Simulation summary

Mn2CoPd8 (C2/m) / GGA-PBEsol / calculated density 10.95 g/cm3 / ⟨d_NN⟩ 2.648 angstrom / a-axis lattice constant 13.85 angstrom / b 3.833 angstrom / c 6.019 angstrom / lattice parameter β (conventional cell) 104.5 deg
Ag3PtAu4Al8 (P1) / r²SCAN / calculated density 9.367 g/cm3 / ⟨d_NN⟩ 2.590 angstrom / a-axis lattice constant 6.366 angstrom / b 6.508 angstrom / c 6.518 angstrom / avg. distance from Ag to its 11 NNs 2.872 angstrom
BaMg (P4/mmm, #123) / GGA-PBEsol / calculated density 3.420 g/cm3 / ⟨d_NN⟩ 3.708 angstrom / shortest nearest-neighbor distance 3.708 angstrom
Y6AgAuZn4 (I4/mmm, #139) / r²SCAN / calculated density 6.666 g/cm3 / ⟨d_NN⟩ 3.084 angstrom / a-axis lattice constant 5.059 angstrom / c 21.41 angstrom / avg. distance from Ag to its 8 NNs 3.110 angstrom / avg. distance from Au to its 8 NNs 3.110 angstrom
RbNaPtC6N6 (P312, #149) / GGA-PBEsol / calculated density 2.565 g/cm3 / ⟨d_NN⟩ 1.433 angstrom / a-axis lattice constant 7.171 angstrom / c 6.682 angstrom / avg. distance from Na to its 6 NNs 2.552 angstrom / avg. distance from Rb to its 6 NNs 2.939 angstrom
Cr3MoFe2 (Amm2, #38) / GGA-PBEsol / calculated density 8.556 g/cm3 / ⟨d_NN⟩ 2.438 angstrom / a-axis lattice constant 2.928 angstrom / b 3.981 angstrom / c 12.11 angstrom / avg. distance from Cr to its 8 NNs 2.479 angstrom
ordered Pb5MgTe1.5Se3S1.5 (I4/mmm, #139) / HSE / calculated density 7.340 g/cm3 / ⟨d_NN⟩ 2.893 angstrom / a-axis lattice constant 6.189 angstrom / c 36.30 angstrom / average distance between each S atom and its closest neighbour 2.640 angstrom / average distance between each Te atom and its closest neighbour 2.973 angstrom
Au2Cu2AlIn3Te8 (C2) / r²SCAN / calculated density 6.411 g/cm3 / ⟨d_NN⟩ 2.653 angstrom / a-axis lattice constant 8.879 angstrom / b 12.57 angstrom / c 8.878 angstrom / lattice parameter β (conventional cell) 90.00 deg
ordered InAlTe2.5S0.5 (Cm, #8) / r2SCAN+D3(BJ) / calculated density 5.129 g/cm3 / ⟨d_NN⟩ 2.601 angstrom / a-axis lattice constant 21.89 angstrom / b 4.109 angstrom / c 6.884 angstrom / lattice parameter β (conventional cell) 94.26 deg
Mg3Ta2TiOs6 (Cmmm, #65) / r²SCAN / calculated density 14.75 g/cm3 / ⟨d_NN⟩ 2.683 angstrom / a-axis lattice constant 4.432 angstrom / b 13.29 angstrom / c 6.212 angstrom / avg. distance from Ta to its 8 NNs 2.683 angstrom
CoGaSn (Ima2) / r²SCAN / calculated density 8.576 g/cm3 / ⟨d_NN⟩ 2.566 angstrom / a-axis lattice constant 5.222 angstrom / b 6.062 angstrom / c 6.052 angstrom / avg. distance from Sn to its 15 NNs 3.019 angstrom
PbSb2O6-type calcium metaantimonate (P-31m, #162) / HSE / calculated density 5.200 g/cm3 / ⟨d_NN⟩ 2.037 angstrom / a-axis lattice constant 5.253 angstrom / c 5.072 angstrom / avg. distance from Sb to its 6 NNs 1.989 angstrom [measured: a = 5.24, c = 5.022 Å (294 K, diffraction)]
ordered Hf1.5Zr0.5Fe2Cu (P1, #1) / r²SCAN / calculated density 10.73 g/cm3 / ⟨d_NN⟩ 2.389 angstrom / a-axis lattice constant 4.905 angstrom / b 5.038 angstrom / c 7.298 angstrom / avg. distance from Zr to its 15 NNs 2.963 angstrom
Sc3RhNi2Si3 (Amm2, #38) / r²SCAN / calculated density 5.387 g/cm3 / ⟨d_NN⟩ 2.534 angstrom / a-axis lattice constant 3.880 angstrom / b 10.87 angstrom / c 6.425 angstrom / avg. distance from Si to its 9 NNs 2.603 angstrom
Ba2Pd2LiAgZn2 (Pm) / r²SCAN / calculated density 6.166 g/cm3 / ⟨d_NN⟩ 2.758 angstrom / avg. distance from Ag to its 6 NNs 2.755 angstrom / avg. distance from Li to its 6 NNs 2.666 angstrom
CuAgAl2STe3 (P1, #1) / r²SCAN / calculated density 5.039 g/cm3 / ⟨d_NN⟩ 2.448 angstrom / a-axis lattice constant 5.991 angstrom / b 6.032 angstrom / c 7.156 angstrom / avg. distance from Cu to its 4 NNs 2.543 angstrom